Measurements on RhGe (Pnma) find a formation enthalpy of -110 kJ/mol (by direct synthesis calorimetry).
Q: What does DFT (r2SCAN) give for orthorhombic RhGe (space group Cmcm)?
A: The formation energy from the elements is -0.23 eV per atom.

Task: estimate the r²SCAN+D4 result for PaGeTe (space group P4/nmm).
Answer: formation energy from the elements -0.79 eV per atom

Q: What does DFT (r2SCAN) give for cubic Mg2Ir3Ge5 (space group I-43m)?
A: The formation energy from the elements is -0.38 eV per atom.

Task: estimate the hybrid DFT (HSE06) result for BaLaSbTe (space group R3m).
Answer: formation energy from the elements -1.70 eV per atom